Computed values

[HLE17] chalcopyrite silver aluminum sulfide, mercury on the aluminum site, 1 out of 8: calculated largest eigenvalue gap in the neighborhood of the Fermi level = 2.647 eV, calculated occupied-unoccupied gap = 0.000 eV [lab value: undoped AgAlS2 (I-42d): band gap 3.13 eV (single crystal, room-temperature gap)]
[DFT (r2SCAN)] Al4Sb3P in No. 215: a = 5.998 Å
[SevenNet-0 (machine-learned potential)] NaCaLaF6 in P3, Y substituting for La, 1 in 6: substitutional energy = 0.14 eV
[hybrid DFT (HSE06)] RhPtPd4 in C2/m, (001) surface, 8.4 Å film: work function = 5.28 eV
[DFT (PBEsol)] CrPd3Cu3(0001) surface in No. 176, 11.0 Å thick (remark: not the ground state): mean nearest-neighbour (NN) spacing = 2.546 Å, separation of the film's two opposite outermost atomic planes = 8.799 Å, shortest nearest-neighbor distance = 2.536 Å
[rVV10] Ta2Cr2O11 in No. 166, freestanding sheet, 1 ML: conduction-band effective mass = 0.81 m₀
[DFT (r2SCAN)] VSn in P6/mmm, (10-11) surface, 7.6 Å film: work function = 4.49 eV
[hybrid DFT (HSE06)] KF in Pm-3m, (110) surface, 6.7 Å film: E_vac − E_CBM = 0.59 eV
[hybrid DFT (HSE06)] MgLa2NbO6(11-20) surface in No. 148, 11.4 Å thick: ionization potential = 3.79 eV
[DFT (r2SCAN)] InGa2P3 in No. 146, neutral phosphorus-on-gallium antisite (site 1 of 2), 24 atoms/cell: calculated largest eigenvalue gap in the neighborhood of the Fermi level = 0.558 eV, calculated occupied-unoccupied gap = 0.234 eV
[DFT (r2SCAN)] Ti6GaC(11-20) surface in No. 148, 3.9 Å thick: E_surf = 2.10 J m⁻²
[DFT (PBEsol)] Ca2InBi5 in No. 139: electronic DOS in a window of about ±0.4 eV centered on the Fermi energy = 0.490 states/eV per atom
[DFT (r2SCAN)] Mg2Au3Bi in No. 123, arsenic on the bismuth site, 1 out of 4: a = 3.275 Å, c-axis lattice parameter = 10.80 Å, avg. dopant–NN distance (14 neighbors) = 3.273 Å, relative change in volume per atom = -2.333 %
[BEEF-vdW] tribarium silicate (Ba3SiO5) in No. 140, cesium on the barium site (8-fold site), 1 out of 12 (remark: doubtful: the moment doesn't fit the electron count, so bands are partly filled on this k-mesh): net spin magnetisation per cell = 0.738 μ_B, maximum local spin moment = 0.278 μ_B
[DFT (PBEsol)] MgAg4Al2(0001) surface in No. 166, 13.9 Å thick (remark: doubtful): work function = 4.02 eV
[hybrid DFT (HSE06)] SrLa2AlO in P2/m, N substituting for O, 1 in 6: electronic DOS in a window of about ±0.4 eV centered on the Fermi energy = 0.349 states/eV per atom